Computed values

[WC] (11-20)-oriented GeHfO3 surface (#160), 11.5 Å thick film (remark: doubtful: it includes the strain energy of another functional's geometry): specific surface energy = 1.01 J/m²
[GGA-PBEsol] Ta5AlSi2 (Fmmm), Pb substituting for Al, 1 in 4: near-Fermi-level density of states (DOS, window half-width ≈ 0.4 eV) = 0.306 states/eV per atom
[DD-r²SCANH] Sr3V2O8 (#166), Nb substituting for Sr (10-fold site), substitution level 1/6: total spin magnetic moment of the cell = 3 μ_B, max. atomic spin moment ms = 2.090 μ_B
[BEEF-vdW] Cu2Cr3TaS8 (R-3m) (remark: not the ground state): near-Fermi-level density of states (DOS, window half-width ≈ 0.4 eV) = 0.231 states/eV per atom, spin polarization near the Fermi level = 44.39 %, max. atomic spin moment ms = 2.872 μ_B
[vdW-DF] MgIn2SnAs4 (#121), Bi substituting for Mg, substitution level 1/5 (remark: doubtful: it includes the strain energy of another functional's geometry): energy of substitution = 2.50 eV
[GGA-PBEsol] In2Ga2AlAs5 (I-4m2), Zn substituting for In, 1 in 6 (remark: doubtful: it relaxed to a cell whose proportions differ from the given one's by over 8%): energy of substitution = 0.48 eV
[r²SCAN] Pt3Si (Pnma), (100) surface, 13.8 Å film: work function φ = 5.04 eV
[HSEsol] Ti2InN (#166), Al substituting for In, substitution level 1/7: near-Fermi-level density of states (DOS, window half-width ≈ 0.4 eV) = 0.347 states/eV per atom
[vdW-DF2] Hf6InSb (#200), Pb substituting for Sb, substitution level 1/4: near-Fermi-level density of states (DOS, window half-width ≈ 0.4 eV) = 1.161 states/eV per atom
[r²SCAN] Ba2LuSbO6 (Fm-3m), neutral Sb vacancy, 40-atom cell, from the pure elements: ΔEf = 13.89 eV
[GGA-PBEsol] (010)-oriented Ga2AlB2As5 surface (#8), 5.6 Å thick film: valence band maximum below the vacuum level = 5.19 eV
[HSE] (010)-oriented Pb5S2SeTe2 surface (#12), 4.4 Å thick film: electron affinity = 3.08 eV
[r²SCAN] Pd4BiAs3 (#44): lattice constant a = 3.882 Å, length of lattice vector b = 12.01 Å, cell parameter along the c axis = 6.337 Å, density = 9.657 g/cm3, mean nearest-neighbour (NN) spacing = 2.570 Å, min. internuclear distance = 2.455 Å
[HSE] orthorhombic perovskite SrZrO3 (#62): calculated maximum bandgap in the neighbourhood of the Fermi energy = 5.327 eV, calculated electronic gap between occupied and empty levels = 5.327 eV
[GGA-PBEsol] Ag3In2GaSe6 (#12): density = 7.217 g/cm3, mean nearest-neighbour (NN) spacing = 2.694 Å, lattice constant a = 6.742 Å, length of lattice vector b = 11.67 Å, cell parameter along the c axis = 6.800 Å, interaxial angle β in the conventional cell = 109.4 degrees
[GGA-PBEsol] (101)-oriented ScTi4Rh5 surface (#123), 11.7 Å thick film: specific surface energy = 2.33 J/m²
[DFT-LDA] zircon-type ScAsO4 (I41/amd): E_form = -2.49 eV/atom
[GGA-PBEsol] YOs3B2 (#191), neutral Os-on-Y antisite defect, 36-atom supercell: near-Fermi-level density of states (DOS, window half-width ≈ 0.4 eV) = 0.558 states/eV per atom
[HSE06+D3] Bi2OS2 (#12), free-standing 2D crystal, layer number N = 1: calculated minimum direct band gap = 2.845 eV; vs expt.: Bi2OS2 (P4/nmm): optical gap = 0.99 eV (from a Tauc plot that assumes a direct transition, at an unstated temperature, by diffuse reflectance, on a powder)
[GGA-PBEsol] LaBiTe (#62) (remark: without LO-TO splitting): top zone-centre optical mode = 144 1/cm
[GAM] Sr3Pd6Bi2Sb (P-3m1): near-Fermi-level density of states (DOS, window half-width ≈ 0.4 eV) = 0.339 states/eV per atom
[GGA-PBEsol] InAlB2N4 (#6): calculated maximum bandgap in the neighbourhood of the Fermi energy = 2.100 eV, calculated electronic gap between occupied and empty levels = 2.100 eV
[r²SCAN] Y3Sc4AlN8 (#3), neutral N vacancy (next to 1 Al, 2 Sc and 3 Y), 32-atom supercell: avg. 1NN radial relaxation around the defect (+ outward, − inward) = 0.073 Å, displacement d_max of the most displaced host atom = 0.230 Å
[PBEsol+DMFT] Co5Cu (#187): largest local d moment surviving at long times in the paramagnet = 0.809 μ_B, max. instantaneous d moment = 1.619 μ_B, quasiparticle mass enhancement = 2.159
[r²SCAN+D3(BJ)-ATM] (010)-oriented Cd2HgZn2S5 surface (#8), 7.9 Å thick film: specific surface energy = 0.51 J/m²
[r²SCAN] cubic K2OsBr6, neutral Br vacancy, 36-atom supercell (remark: doubtful: the average over energy may be far from the value at the Fermi level itself, and can even change the other way): near-Fermi-level density of states (DOS, window half-width ≈ 0.4 eV) = 0.359 states/eV per atom
[r²SCAN] (100)-oriented Co2NiAl surface (#119), 5.4 Å thick film: near-Fermi-level density of states (DOS, window half-width ≈ 0.2 eV) = 0.635 states/eV per atom, spin polarization near the Fermi level = -38.71 %, max. atomic spin moment ms = 1.940 μ_B
[HSE] NaRhSe2 (R3m): calculated maximum bandgap in the neighbourhood of the Fermi energy = 1.467 eV, calculated electronic gap between occupied and empty levels = 1.467 eV
[DFT-LDA] CaPS3 (#148), free-standing 2D crystal, number of layers: 3: electron affinity = 4.34 eV
[PBEsol+DMFT] V6FeIr (#200), neutral Ir-on-Fe antisite defect, 32-atom supercell: largest local d moment surviving at long times in the paramagnet = 0.207 μ_B, max. instantaneous d moment = 1.853 μ_B
[r²SCAN+rVV10] Rh2CoAl4 (#123), neutral Ar at an interstitial site, 28-atom supercell: near-Fermi-level density of states (DOS, window half-width ≈ 0.4 eV) = 0.344 states/eV per atom
[r²SCAN+D3(BJ)] (100)-oriented Cs2MoOCl5 surface (#107), 7.2 Å thick film: electron affinity = 4.24 eV